{"compound": "monoclinic HfSiC2", "space_group": "Cm, monoclinic", "method": "PET-OMAD-S (machine-learned potential)", "remark": "without LO-TO splitting", "highest optical phonon frequency at Γ [cm-1]": 818}
{"compound": "trigonal Al2AsSb", "space_group": "P3m1, trigonal", "method": "PET-OMAD-S (machine-learned potential)", "remark": "without LO-TO splitting", "highest optical phonon frequency at Γ [cm-1]": 344}
{"compound": "trigonal K2PtC2", "space_group": "P-3m1, trigonal", "method": "DFT (PBE)", "remark": "without LO-TO splitting", "highest optical phonon frequency at Γ [cm-1]": 1782, "measured": "highest zone-centre phonon 1840 cm⁻¹ (powder, Raman)"}
{"compound": "tetragonal PbSiGe2", "space_group": "P-4m2, tetragonal", "method": "DFT (PBE)", "remark": "without LO-TO splitting", "highest optical phonon frequency at Γ [cm-1]": 339}
{"compound": "WMo", "space_group": "Cmmm", "system": "+1.5% biaxial strain in the (010) plane, other dimensions held", "method": "EAM (force field)", "remark": "without LO-TO splitting", "highest optical phonon frequency at Γ [cm-1]": 250}
{"compound": "KCdSb", "space_group": "P4/nmm", "system": "+2% biaxial strain in the (001) plane", "method": "PET-OMat-S (machine-learned potential)", "remark": "without LO-TO splitting", "highest optical phonon frequency at Γ [cm-1]": 129}
{"compound": "B1 NaBr", "method": "DFT (PBE)", "remark": "without LO-TO splitting", "highest optical phonon frequency at Γ [cm-1]": 126, "measured": "NaBr (Fm-3m): highest zone-centre phonon 135 cm⁻¹ (film, far-infrared transmission)"}
{"compound": "hexagonal B6N5P", "space_group": "P-6m2, hexagonal", "method": "GFN1-xTB (tight binding)", "remark": "without LO-TO splitting", "highest optical phonon frequency at Γ [cm-1]": 2028}
{"compound": "SnGe", "space_group": "F-43m", "system": "at 6 GPa", "method": "PET-OMat-S (machine-learned potential)", "remark": "without LO-TO splitting", "highest optical phonon frequency at Γ [cm-1]": 250}
{"compound": "monoclinic HfSSe", "space_group": "P21/m, monoclinic", "system": "+1.6% strain applied along the [001] axis", "method": "DFT (LDA)", "remark": "without LO-TO splitting", "highest optical phonon frequency at Γ [cm-1]": 315}
{"compound": "spinel Y2CdSe4", "method": "DFT (PBE)", "remark": "without LO-TO splitting", "highest optical phonon frequency at Γ [cm-1]": 223}
{"compound": "tetragonal ZrGeO4", "space_group": "P4/nbm, tetragonal", "method": "SevenNet-0 (machine-learned potential)", "remark": "without LO-TO splitting", "highest optical phonon frequency at Γ [cm-1]": 759, "measured": "ZrGeO4 (I41/a): highest zone-centre phonon 802 cm⁻¹ (powder, Raman spectroscopy)"}
{"compound": "trigonal GeV4C4Sn", "space_group": "P3m1, trigonal", "method": "MACE-MPA-0 (machine-learned potential)", "remark": "without LO-TO splitting", "highest optical phonon frequency at Γ [cm-1]": 588}
{"compound": "cubic MgTiO3", "space_group": "Pm-3m, cubic", "method": "SevenNet-l3i5+D3(BJ) (machine-learned potential)", "remark": "without LO-TO splitting", "highest optical phonon frequency at Γ [cm-1]": 639, "measured": "MgTiO3 (R-3): highest zone-centre phonon 714 cm⁻¹ (powder, 293 K, Raman spectroscopy)"}
{"compound": "Cd2AsCl", "space_group": "P3m1", "method": "PET-OMAD-S+D3(BJ) (machine-learned potential)", "remark": "without LO-TO splitting", "highest optical phonon frequency at Γ [cm-1]": 226}
{"compound": "TiSiO4", "space_group": "Cmmm", "method": "PET-OMat-S+D3(BJ) (machine-learned potential)", "remark": "without LO-TO splitting", "highest optical phonon frequency at Γ [cm-1]": 851}
{"compound": "L12 AuAg3", "space_group": "Pm-3m, cubic", "method": "DFT (r2SCAN)", "remark": "without LO-TO splitting", "highest optical phonon frequency at Γ [cm-1]": 160}
{"compound": "NbTi3C2Si2", "space_group": "Pmm2", "method": "PET-OMAD-S (machine-learned potential)", "remark": "without LO-TO splitting", "highest optical phonon frequency at Γ [cm-1]": 721}
{"compound": "InGaAsP", "space_group": "Pmn21", "method": "PET-OMat-S (machine-learned potential)", "remark": "without LO-TO splitting", "highest optical phonon frequency at Γ [cm-1]": 334}
{"compound": "B2 RuAl", "space_group": "Pm-3m, cubic", "method": "RPBE", "remark": "without LO-TO splitting", "highest optical phonon frequency at Γ [cm-1]": 304}
{"compound": "TaS2", "system": "sheet, -1.2% biaxial strain in its plane", "method": "DFT (PBEsol)", "remark": "without LO-TO splitting", "highest optical phonon frequency at Γ [cm-1]": 397}
{"compound": "MnRh", "space_group": "Pm-3m", "method": "PET-OMat-S (machine-learned potential)", "remark": "without LO-TO splitting", "highest optical phonon frequency at Γ [cm-1]": 217}
{"compound": "tetragonal Si3Ge", "space_group": "P-4m2, tetragonal", "method": "GFN1-xTB (tight binding)", "remark": "without LO-TO splitting", "highest optical phonon frequency at Γ [cm-1]": 436, "measured": "Si0.75Ge0.25 (diamond-type random alloy, Fd-3m): highest zone-centre phonon 502 cm⁻¹ (film, 300 K, Raman scattering)"}
{"compound": "tetragonal BaPb2Sn3O9", "space_group": "P4/mmm, tetragonal", "method": "MACE-MPA-0 (machine-learned potential)", "remark": "without LO-TO splitting", "highest optical phonon frequency at Γ [cm-1]": 681}
{"compound": "rhombohedral Bi2S3", "space_group": "R-3m, rhombohedral", "system": "(0001)-plane biaxial strain: +1.5%", "method": "r2SCAN+D3(BJ)", "remark": "without LO-TO splitting", "highest optical phonon frequency at Γ [cm-1]": 261}
{"compound": "cubic SbBa3", "space_group": "Fm-3m, cubic", "method": "MACE-MPA-0 (machine-learned potential)", "remark": "without LO-TO splitting", "highest optical phonon frequency at Γ [cm-1]": 45}
{"compound": "cubic MoIrSi", "space_group": "F-43m, cubic", "system": "keeping the MoCoSi lattice", "method": "DFT (r2SCAN)", "remark": "without LO-TO splitting", "highest optical phonon frequency at Γ [cm-1]": 397}
{"compound": "hexagonal BN", "method": "rev-vdW-DF2", "remark": "without LO-TO splitting", "highest optical phonon frequency at Γ [cm-1]": 1346, "measured": "highest zone-centre phonon 1366 cm⁻¹ (hexagonal, AA' stacking, Raman spectroscopy)"}
{"compound": "cubic TiPtSi", "space_group": "F-43m, cubic", "system": "+0.5% strain applied along the [001] axis", "method": "DFT (PBE)", "remark": "without LO-TO splitting", "highest optical phonon frequency at Γ [cm-1]": 283}
{"compound": "trigonal BiAlPAs", "space_group": "P3m1, trigonal", "method": "DFT (PBE)", "remark": "without LO-TO splitting", "highest optical phonon frequency at Γ [cm-1]": 431}
{"compound": "rhombohedral BiAs", "space_group": "R3m, rhombohedral", "method": "DFT (PBEsol)", "remark": "without LO-TO splitting", "highest optical phonon frequency at Γ [cm-1]": 142}
{"compound": "NbSiC2", "space_group": "P3m1", "method": "PET-OMat-S (machine-learned potential)", "remark": "without LO-TO splitting", "highest optical phonon frequency at Γ [cm-1]": 769}